| crystal | space group | case | expt. | theory | V/N [Å3/atom] |
|---|---|---|---|---|---|
| 4H-copper | No. 194 | - | Cu (Fm-3m): volume = 11.58 Å³/atom (diffraction) | MACE-MPA-0 (machine-learned potential) | 12 |
| Al₃Si₆N₁₁ | No. 100 | - | - | PET-OMAD-S (machine-learned potential) | 11 |
| L12 LiAu₃ | - | - | volume = 15.68 Å³/atom (diffraction) | SevenNet-l3i5 (machine-learned potential) | 17 |
| Si₂GeO₆ | No. 21 | under biaxial strain of +2.4% in the (100) plane | - | DFT (PBEsol) | 15 |
| Sr₂BiTaO₆ | No. 25 | at a pressure of 4 GPa | - | r2SCAN meta-GGA | 16 |
| Ni₄InBi | No. 187 | - | - | DFT (PBEsol) | 14 |
| 1T-HfS2 | P-3m1 | -2.4% biaxial strain in the (0001) plane | - | PBE+D3(BJ) | 21 |
| MoSn₂Te₆ | No. 12 | - | - | rev-vdW-DF2 | 30 |
| Sr₂PtPd₃As₄ | No. 8 | under biaxial strain of -2.4% in the (001) plane | - | DFT (PBE) | 20 |
| AgAsSe₂ | No. 166 | at a pressure of 1.5 GPa | AgAsSe2 (R-3m) at ambient pressure: volume = 22.54 Å³/atom (diffraction) | DFT (PBEsol) | 20 |
| TlPO₃ (thallium metaphosphate) | No. 114 | - | - | SevenNet-l3i5 (machine-learned potential) | 17 |
| rock-salt InN | Fm-3m | - | InN (P63mc): volume = 15.39 Å³/atom (diffraction) | GFN1-xTB (tight binding) | 14 |
| spinel zinc gallate | No. 227 | - | - | r2SCAN meta-GGA | 10 |
| PtPdSe₄ | No. 14 | +1% uniaxial strain parallel to [001] | - | rev-vdW-DF2 | 22 |
| BaSrZr₂O₆ | No. 123 | under biaxial strain of +1.5% in the (001) plane | - | rigid-ion Morse (force field) | 15 |
| Ta7Fe6 | R-3m | +0.8% biaxial strain in the (0001) plane | - | DFT (PBEsol) | 14 |